First-principles data

When Co2SiP5 (C2/m, No. 12) is calculated with r2SCAN, the V/N is 14.5 Å³ per atom.

When KTl3V2Sb2O12 (Pm, No. 6) is calculated with r2SCAN+rVV10, the V/N is 16.6 Å³ per atom.

When MgGeP2 (magnesium germanium phosphide) (P41212, No. 92) is calculated with r2SCAN, the V/N is 23.0 Å³ per atom.

When AcTiGe3 (P63/mmc, No. 194) is calculated with r2SCAN, the V/N is 21.5 Å³ per atom.

When RaTa2Se4 (Pbcm, No. 57) is calculated with r2SCAN+rVV10, the V/N is 25.5 Å³ per atom.

When MoHg6As7P7 (R3, No. 146) is calculated with r2SCAN+rVV10, the V/N is 23.9 Å³ per atom.

We ran r2SCAN+rVV10 on InN (indium nitride) (Pm-3n, No. 223) and found that its V/N is 19.0 Å³ per atom. When InN (P63mc) is measured, the volume is 15.39 Å³/atom (diffraction).

We ran r2SCAN+rVV10 on HgZn3Te4 (Pm, No. 6) and found that its V/N is 29.6 Å³ per atom.

We ran r2SCAN on La2TbAu2As4 (C2/m, No. 12) and found that its V/N is 25.0 Å³ per atom.

We ran r2SCAN+U on RaHf3V8O24 (P-1, No. 2) and found that its V/N is 14.1 Å³ per atom.

When AgCuMgSiTe4 (Pc) is calculated with r2SCAN+rVV10, the V/N is 29.0 Å³ per atom.

We ran r2SCAN+rVV10 on Ag12Cd6Sn4TaMoTe12Se12 (C2, No. 5) and found that its V/N is 29.9 Å³ per atom.

We ran r2SCANh on Mg3CdS4 (P-43m, No. 215) and found that its V/N is 23.2 Å³ per atom.

We ran HSE06 on MgPdTeO6 (P312, No. 149) and found that its V/N is 11.2 Å³ per atom.

When Ta2MoAs (P4/nmm, No. 129) is calculated with r2SCAN+rVV10, the V/N is 16.9 Å³ per atom.

When TaSbN2 (R-3m, No. 166) is calculated with r2SCAN+rVV10, the V/N is 14.6 Å³ per atom.